First-principles data

MgPtPb [Pnma] by DFT (r2SCAN) → volume 21.2 Å³ per atom
YMoC2 [Pnma] by DFT (PBE) → volume 13.0 Å³ per atom
Li4SnS4 [I41] by DFT (r2SCAN) → volume 20.5 Å³ per atom
CsAuTe [R-3c] by r2SCAN+rVV10 → volume 38.9 Å³ per atom [lab value: CsAuTe (Pmma): volume 39.55 Å³/atom (diffraction)]
LiTiPtIn [F-43m] by DFT (r2SCAN) → volume 15.8 Å³ per atom
NaBeF3 [Pnma] by r2SCAN+rVV10 → volume 11.8 Å³ per atom
FeSbO4 [I41md] by r2SCANh → volume 10.9 Å³ per atom
K3Cr4F12 [P2/c] by r2SCAN+U+rVV10 → volume 14.2 Å³ per atom
LaCoO3 [Cm] by r2SCAN+U → volume 14.8 Å³ per atom [lab value: LaCoO3 (Pm-3m): volume 11.15 Å³/atom (diffraction)]
BaTiTeO6 [P312] by DFT (r2SCAN) → volume 15.1 Å³ per atom
Li5LaGe2 [R-3m] by r2SCAN+rVV10 → volume 19.7 Å³ per atom
CaAl2SbSe4 [P-3m1] by r2SCAN+rVV10 → volume 27.0 Å³ per atom